YbRh6P4 (P3): calculated and measured properties

Lattice constant a: calculated: r²SCAN 6.983 Å | expt.: 6.971 Å (single crystal, single-crystal X-ray diffraction)
Lattice constant c: calculated: r²SCAN 3.695 Å | expt.: 3.673 Å (single crystal, single-crystal X-ray diffraction)